First-principles data

When Sc₂Ni₃Pt (R3̄m) is calculated with r2SCAN, the V/N is 14.4 Å3/atom.

When Sr₂Ir₃Ag (R3̄m) is calculated with PBEsol, the V/N is 19.3 Å3/atom.

When Ni₃In₂Ge (P6/mmm) is calculated with PET-MAD-S 1.6 (machine-learned potential), the V/N is 16.1 Å3/atom.

When Sr2RuCdO6 (C2/m) is calculated with PBEsol, the V/N is 13.2 Å3/atom.

We ran PBEsol on YSc₃Ag₄ (Im3̄m) and found that its V/N is 20.3 Å3/atom.

When Pb₆SSe₅ (C2/m) ((100) in-plane biaxial strain of +0.5%) is calculated with HSE06, the V/N is 29.1 Å3/atom.

When ordered Mg₀.₅Cd₀.₅PbSb₂ (I4̄) is calculated with HSE06, the V/N is 36.3 Å3/atom.

We ran MS0 on Y₄AsP₂Te (Cmmm) and found that its V/N is 24.9 Å3/atom.

We ran PBEsol on AuAl₃As₂Se₂ (P4̄m2) and found that its V/N is 23.4 Å3/atom.

When Cd₂Sn₃O₈ (C2/m) is calculated with HISS, the V/N is 13.4 Å3/atom.

We ran AM05 on Mg3Ir2Cu (Cmmm) and found that its V/N is 14.7 Å3/atom.

When Au3NbSe3Te (R3m) is calculated with r2SCAN, the V/N is 28.5 Å3/atom.

When Pt3Ag (P4/mmm) is calculated with r²SCAN+rVV10, the V/N is 15.5 Å3/atom. When Pt3Ag (Pm-3m) is measured, the volume is 14.83 Å³/atom (diffraction).

We ran PBEsol on CoSi (Pnma) and found that its V/N is 11.3 Å3/atom.

When Mg3ZnGe8 (R-3m) is calculated with PBEsol, the V/N is 20.3 Å3/atom.

When H₄GeNCl₃ (R3) (under 2 GPa) is calculated with MACE-MPA-0+D3(BJ) (machine-learned potential), the V/N is 15.1 Å3/atom.